rock-salt ytterbium arsenide | AM05 | elastic tensor component C$_{33}$: 162 GPa | elastic tensor component C$_{44}$: 17.2 GPa | elastic tensor component C$_{66}$: 17.2 GPa [lab value: C44 47 GPa (NaCl structure, single crystal, Brillouin scattering)]
spinel tricobalt tetroxide | vdW-DF3-opt2 | elastic tensor component C$_{33}$: 313 GPa | elastic tensor component C$_{44}$: 89.9 GPa | elastic tensor component C$_{66}$: 89.9 GPa
α-strontium orthophosphate | revPBE+D3 | elastic tensor component C$_{33}$: 187 GPa | elastic tensor component C$_{44}$: 42.2 GPa | elastic tensor component C$_{66}$: 43.8 GPa
NaI [Fm-3m] | OFR2 | elastic tensor component C$_{33}$: 38.1 GPa | elastic tensor component C$_{44}$: 7.6 GPa | elastic tensor component C$_{66}$: 7.6 GPa [lab value: C44 7.26 GPa (NaCl type, single crystal)]
skutterudite LaRu$_{4}$Sb$_{12}$ | hybrid DFT (HSE06) | elastic tensor component C$_{33}$: 222 GPa | elastic tensor component C$_{44}$: 46.5 GPa | elastic tensor component C$_{66}$: 46.5 GPa
Ti$_{3}$GeC$_{2}$ [P6$_{3}$/mmc] | revPBE+D3 | elastic tensor component C$_{33}$: 370 GPa | elastic tensor component C$_{44}$: 162 GPa | elastic tensor component C$_{66}$: 146 GPa
C [Fd-3m] | r2SCAN+D4 | elastic tensor component C$_{33}$: 1120 GPa | elastic tensor component C$_{44}$: 593 GPa | elastic tensor component C$_{66}$: 593 GPa [lab value: C44 576.8 GPa (diamond structure)]
wurtzite indium(III) nitride [P6$_{3}$mc] | DFT (LDA) | elastic tensor component C$_{33}$: 238 GPa | elastic tensor component C$_{44}$: 50.2 GPa | elastic tensor component C$_{66}$: 56.9 GPa [lab value: InN (P63mc): C33 265 GPa (film, grazing-incidence inelastic x-ray scattering), C44 55 GPa (film, grazing-incidence inelastic x-ray scattering), C66 58 GPa (film, grazing-incidence inelastic x-ray scattering)]
chalcopyrite cadmium germanium arsenide | rev-vdW-DF2 | elastic tensor component C$_{33}$: 72.3 GPa | elastic tensor component C$_{44}$: 36.8 GPa | elastic tensor component C$_{66}$: 35.3 GPa [lab value: C33 83.4 GPa (chalcopyrite, single crystal, 290 K, ultrasonic wave velocity), C44 42.1 GPa (chalcopyrite, single crystal, 290 K, ultrasonic wave velocity), C66 42.3 GPa (single crystal)]
zinc-blende aluminum arsenide [F-43m] | rVV10 | elastic tensor component C$_{33}$: 101 GPa | elastic tensor component C$_{44}$: 51.2 GPa | elastic tensor component C$_{66}$: 51.2 GPa [lab value: C44 57.2 GPa (zinc blende, 300 K)]
CABB double perovskite | SCAN | elastic tensor component C$_{33}$: 43.7 GPa | elastic tensor component C$_{44}$: 8.2 GPa | elastic tensor component C$_{66}$: 8.2 GPa [lab value: C44 10.1 GPa (single crystal, 293 K, Brillouin light scattering)]
chalcopyrite-type zinc tin phosphide | revPBE+D3 | elastic tensor component C$_{33}$: 110 GPa | elastic tensor component C$_{44}$: 53.6 GPa | elastic tensor component C$_{66}$: 53.5 GPa
orthorhombic potassium sulphate | revPBE | elastic tensor component C$_{33}$: 21.0 GPa | elastic tensor component C$_{44}$: 6.3 GPa | elastic tensor component C$_{66}$: 13.6 GPa
Pt [Fm-3m] | rVV10 | elastic tensor component C$_{33}$: 278 GPa | elastic tensor component C$_{44}$: 52.0 GPa | elastic tensor component C$_{66}$: 52.0 GPa [lab value: C44 76 GPa (fcc)]
AlB2-type zirconium diboride | r2SCANh | elastic tensor component C$_{33}$: 455 GPa | elastic tensor component C$_{44}$: 265 GPa | elastic tensor component C$_{66}$: 270 GPa [lab value: C33 436.1 GPa (single crystal, 300 K), C44 247.5 GPa (single crystal, 300 K), C66 255.4 GPa (single crystal, 300 K, rectangular parallelepiped resonance)]
half-Heusler ZrCoSb [F-43m] | PBE+U | elastic tensor component C$_{33}$: 267 GPa | elastic tensor component C$_{44}$: 68.0 GPa | elastic tensor component C$_{66}$: 68.0 GPa